monoclinic Ni3HfO5 (P21/c); r2SCAN+U; calculated minimum direct band gap: 3.63 eV
orthorhombic YMgAsSe (Pmmn); DFT-HSE06; calculated minimum direct band gap: 1.17 eV; calculated energy gap including spin-orbit interaction: 0.98 eV
orthorhombic Li3NiMnGaMo2O8 (C222); r2SCAN+U; calculated minimum direct band gap: 2.51 eV
monoclinic CuBe2P2N5 (C2); DFT-HSE06; calculated minimum direct band gap: 3.68 eV
rhombohedral BaSr5TiRu3SbO18 (R3); DFT-HSE06; calculated minimum direct band gap: 1.53 eV
monoclinic YPdRuO5 (C2/c); DFT-r2SCAN; calculated minimum direct band gap: 0.50 eV
rhombohedral MgZnTc2O6 (R3); DFT-HSE06; calculated minimum direct band gap: 2.93 eV
orthorhombic ZnCoO2 (Pna21); r2SCANh; calculated minimum direct band gap: 1.52 eV; ρ: 5.52 g/cm3
BaRuI6 (P-1); DFT-r2SCAN; calculated minimum direct band gap: 0.49 eV
Cu2P2O7 (P-1); DFT-HSE06; calculated minimum direct band gap: 3.90 eV
orthorhombic Sr2Sc2O5 (Pnna); DFT-r2SCAN; calculated minimum direct band gap: 4.53 eV
cubic KBaAs (F-43m); DFT-HSE06; calculated minimum direct band gap: 1.96 eV
monoclinic BiPtAlSe4 (P21/m); r2SCAN+rVV10; calculated minimum direct band gap: 1.36 eV
monoclinic potassium trivanadate (P21/m); DFT-HSE06; calculated minimum direct band gap: 3.35 eV; vs observed: smallest direct gap = 2.23 eV (powder, diffuse reflectance)
AlN3 (C2); DFT-HSE06; calculated minimum direct band gap: 1.85 eV
trigonal diantimony triselenide (P31m); DFT-HSE06; calculated minimum direct band gap: 1.38 eV; calculated energy gap including spin-orbit interaction: 1.18 eV; vs observed: Sb2Se3 (orthorhombic, Pnma): smallest direct gap = 1.17 eV (298 K); Sb2Se3 (phase not stated): band gap = 1.2 eV (direct, approximate value)